First-principles data

We ran r²SCAN on Al5PAs2Sb2 (space group R3m) and found that its lattice constant a is 4.125 Å and its lattice constant c is 50.69 Å. When TiMo2S5Se (space group Cm) is calculated with r2SCAN+D3(BJ), the lattice constant a is 15.39 Å, the lattice constant b is 3.236 Å, the lattice constant c is 7.152 Å, the density is 4.773 g/cm³, the mean distance to the nearest neighbour is 2.406 Å and the β of the conventional cell is 110.7 °. We ran r²SCAN on RaI4 (space group P-1) and found that its lattice constant a is 5.943 Å, its lattice constant b is 8.860 Å and its lattice constant c is 9.369 Å. When CsAuSe3 (space group C2/c) is calculated with HSE06, the lattice constant a is 6.683 Å, the lattice constant b is 14.01 Å, the lattice constant c is 7.893 Å, the density is 5.385 g/cm³, the mean distance to the nearest neighbour is 2.637 Å and the β of the conventional cell is 108.9 °. In experiments on it, a = 6.466, b = 13.75, c = 7.624 Å (single crystal, single-crystal X-ray diffraction, on the paper's own axes). We ran r²SCAN on Pb substituting for Si in PtGaSi (space group F-43m) (1 in 8) and found that its lattice constant a is 5.917 Å, its mean distance from the doped site to its 4 nearest neighbours is 2.706 Å and its change in volume per atom is 3.708 %. We ran r²SCAN on the point defect Fe(Al) in ordered ZrIn0.5Al0.5 (space group I4/mmm) (1 in 8) and found that its lattice constant a is 4.367 Å, its lattice constant c is 8.607 Å, its mean distance from the doped site to its 12 nearest neighbours is 3.053 Å and its change in volume per atom is -0.451 %. We ran r²SCAN on La6InGe2 (space group P-62m) and found that its lattice constant a is 8.398 Å, its lattice constant c is 4.565 Å, its density is 6.513 g/cm³, its mean distance to the nearest neighbour is 3.167 Å and its mean distance from Ge to its 9 nearest neighbours is 3.269 Å. We ran r²SCAN on KTi3O6 (space group P21/m) and found that its lattice constant a is 9.373 Å, its lattice constant b is 2.937 Å, its lattice constant c is 9.388 Å, its density is 3.850 g/cm³, its mean distance to the nearest neighbour is 1.997 Å and its β of the conventional cell is 111.5 °. We ran r²SCAN on zincblende gallium(III) nitride and found that its lattice constant a is 4.498 Å. In the lab, GaN (F-43m) shows a = 4.5 Å (zincblende, 298 K). We ran r2SCAN+D3(BJ) on the point defect Te(Se) (site 3 of 3) in Sb4Se3 (space group R-3m) (5.56% Te) and found that its lattice constant a is 4.124 Å, its lattice constant c is 81.31 Å, its mean distance from the doped site to its 3 nearest neighbours is 2.999 Å and its change in volume per atom is 0.923 %. When the point defect Os(Fe) (next to 8 Al) in ordered FeGa0.25Al0.75 (space group Pmmm) (1 in 16) is calculated with PBEsol, the lattice constant a is 2.873 Å, the lattice constant b is 4.035 Å, the lattice constant c is 8.078 Å, the mean distance from the doped site to its 8 nearest neighbours is 2.513 Å and the change in volume per atom is 1.436 %. We ran r²SCAN on the point defect S(F) (site 2 of 3) in K2CrOF5 (space group Cmcm) (5% S) and found that its lattice constant a is 9.010 Å, its lattice constant b is 7.878 Å, its lattice constant c is 8.023 Å, its mean distance from the doped site to its nearest neighbour is 1.549 Å and its change in volume per atom is 5.245 %.